Calculated properties

When Mo$_6$W$_4$TiZr in C2/m, #12 is calculated with r2SCAN, the average volume per atom is 16 A^3/atom.
When Rb3LuBrCl5 in P1 is calculated with PBEsol (remark: doubtful), the orientationally averaged effective hole mass (harmonic average) is 4.319 m₀.
In the lab, Bi2O2Se (I4/mmm) at ambient pressure shows a volume of 18.49 Å³/atom (diffraction). We ran PET-OMAD-S (machine-learned potential) on bismuth oxyselenide in I4/mmm, #139 (under an applied pressure of 7.5 GPa) and found that its average volume per atom is 17 A^3/atom.
We ran HSE06 on MnAg$_2$SiS$_3$Se in Cm, #8 and found that its density is 4.358 g/cc, its average nearest-neighbour interatomic distance is 2.300 Å, its a is 7.881 Å, its b is 7.766 Å, its cell length c is 7.081 Å and its β (conventional cell) is 123.6 °.
We ran SOGGA on InTi$_2$YC in P4/mmm, #123 and found that its average volume per atom is 17 A^3/atom.
When Ga$_4$InP$_2$As$_3$ in R3m, #160 is calculated with PBEsol, the S-wave velocity of the polycrystalline material is 2.894 km s⁻¹ and the elastic-constant Debye temperature T$_D$ is 338.1 K.
We ran vdW-DF3-opt1 on Zn$_2$Mg$_3$STe$_4$ in Cm, #8 and found that its m$_e$* is 0.15 m₀.
We ran LDA on SnIrHfLi in F$\bar{4}$3m, #216 and found that its frequency of the lowest Γ-point optical mode (negative values denote imaginary frequencies) is 154.7 1/cm, its average electronic part of the relative permittivity is 15.93, its direction-averaged n(0) is 3.992 and its n$_e$ − n$_o$ is 0.000.
We ran TM on Cu$_3$SrO$_4$ in Cmmm, #65 (-1% [010] uniaxial strain) and found that its calculated electronic band gap is 0.0 eV.
We ran HISS on trinickel silicide in I4/mmm, #139 and found that its density of electronic states g(E) within roughly 0.2 eV on either side of the Fermi level is 0.299 states/eV per atom and its mean Fermi velocity ⟨v$_F$⟩ is 7.755 10⁵ m/s.
When MgO2 in Pa-3 (-3% biaxial strain in the (001) plane) is calculated with GAM (remark: without LO-TO splitting), the highest phonon wavenumber at q = 0 (without LO–TO splitting) is 880 1/cm.
In experiments on Si (Fd-3m) at ambient pressure, the highest zone-centre phonon is 520 cm⁻¹ (Raman scattering). We ran PBEsol on bct elemental silicon in I4/mmm, #139 (under an applied pressure of 2 GPa) (remark: without LO-TO splitting) and found that its highest phonon wavenumber at q = 0 (without LO–TO splitting) is 548 1/cm.
We ran MACE-MPA-0 (machine-learned potential) on ordered Cd$_{0.5}$Zn$_{0.5}$Te in R3m, #160 and found that its formation energy per atom is -0.5 eV/atom.
We ran PBEsol on Ge4SSe2Te in C2/m and found that its average volume per atom is 22 A^3/atom.
When ThAg$_2$K$_2$S$_4$ in C2/m, #12 (-1.6% [100] uniaxial strain) is calculated with HSE06, the a is 14.91 Å, the b is 4.193 Å, the cell length c is 7.757 Å, the density is 4.779 g/cc, the average nearest-neighbour interatomic distance is 2.743 Å and the minimum distance from Ag to its nearest neighbors is 2.536 Å.
We ran PET-OMAD-S+D3(BJ) (machine-learned potential) on Li2HfBr6 in P-31m and found that its average volume per atom is 24 A^3/atom.
As measured, unstrained Ta (Im-3m) has a volume of 18.01 Å³/atom (diffraction). When body-centered cubic elemental tantalum ((111) in-plane biaxial strain of -0.5%) is calculated with EAM (force field), the average volume per atom is 18 A^3/atom.
We ran MACE-MPA-0 (machine-learned potential) on BeMg$_2$Te$_3$ in Cc, #9 and found that its frequency of the lowest Γ-point optical mode (negative values denote imaginary frequencies) is 48.78 1/cm.
We ran r2SCAN on In$_4$NAs$_2$P in P3m1, #156 and found that its formation energy per atom is -0.1 eV/atom.
When Al$_4$Ni$_2$TaTi in Pmm2, #25 (-3% [001] uniaxial strain) is calculated with r2SCAN, the mean transverse strain ε$_{trans}$ is 1.059 %.
When TaVCo2Sb2 in P-4m2 is calculated with MACE-MPA-0 (machine-learned potential), the G$_{VRH}$ is 58.72 GPa, the Young's modulus E in the Hill approximation is 157.2 GPa, the elastic stiffness constant C$_{11}$ is 246.8 GPa, the elastic stiffness constant C$_{12}$ is 134.4 GPa, the elastic stiffness constant C$_{13}$ is 110.3 GPa and the elastic stiffness constant C$_{33}$ is 260.4 GPa.
When ordered W$_{0.5}$Mo$_{0.5}$Se$_2$ in Cm, #8 (under an applied pressure of 4 GPa) is calculated with HSE06+D3, the a is 12.53 Å, the b is 3.233 Å, the cell length c is 5.599 Å, the density is 8.822 g/cc, the average nearest-neighbour interatomic distance is 2.495 Å and the minimum distance from W to its nearest neighbors is 2.493 Å.
We ran PBEsol on Pt$_3$Ir$_5$ in P4/mmm, #123 (under an applied pressure of 5 GPa) and found that its average volume per atom is 14 A^3/atom.
When NbRbS$_2$ in P$\bar{6}$m2, #187 is calculated with PBEsol, the B$_0$ is 76 GPa.
We ran PBEsol on LiScPb2O6 in R3 and found that its elastic stiffness constant C$_{33}$ is 152.2 GPa, its elastic stiffness constant C$_{44}$ is 51.65 GPa, its Poisson's ratio from the Hill-averaged bulk and shear moduli is 0.285, its longitudinal wave velocity of the polycrystalline aggregate is 4.816 km s⁻¹, its S-wave velocity of the polycrystalline material is 2.641 km s⁻¹ and its elastic-constant Debye temperature T$_D$ is 377.4 K.
We ran PBEsol on CoAu3 in P4/mmm (remark: not the ground state) and found that its frequency of the lowest Γ-point optical mode (negative values denote imaginary frequencies) is 59.67 1/cm.
When NiHfP in P$\bar{6}$m2, #187 is calculated with r2SCAN, the average volume per atom is 14 A^3/atom.
When GaNiSc in P6$_3$/mmc, #194 is calculated with r2SCAN, the density is 6.181 g/cc, the average nearest-neighbour interatomic distance is 2.572 Å, the a is 4.202 Å, the cell length c is 6.093 Å and the avg. NN distance at the Ga site (10 neighbors) is 2.751 Å.
When BP (F-43m) is measured, the smallest direct gap is 4.25 eV (film, photo- and electroreflectance). We ran HISS on wurtzite BP in P63mc and found that its calculated smallest valence-to-conduction band gap at the same k-point is 4.070 eV.
When InAl3Ga2N6 in Cm (+1.5% biaxial strain in the (001) plane) is calculated with PBEsol, the frequency of the lowest Γ-point optical mode (negative values denote imaginary frequencies) is 138.5 1/cm, the average electronic part of the relative permittivity is 5.548 and the direction-averaged n(0) is 2.355.
When CaSrF$_2$Br$_2$ in P$\bar{1}$, #2 is calculated with PBEsol, the G$_{VRH}$ is 9.79 GPa, the Young's modulus E in the Hill approximation is 26.13 GPa, the Poisson's ratio from the Hill-averaged bulk and shear moduli is 0.335, the longitudinal wave velocity of the polycrystalline aggregate is 3.325 km s⁻¹ and the S-wave velocity of the polycrystalline material is 1.658 km s⁻¹.
We ran r2SCAN-L on Pd$_2$SrSiP in I4mm, #107 and found that its average volume per atom is 18 A^3/atom.